Benchmark for BaSb2 (P21/m)

Volume
- expt.: 35.13 Å³/atom (diffraction)
- calculated, PBE: 36.09 Å³/atom
- calculated, r2SCAN+rVV10: 35.28 Å³/atom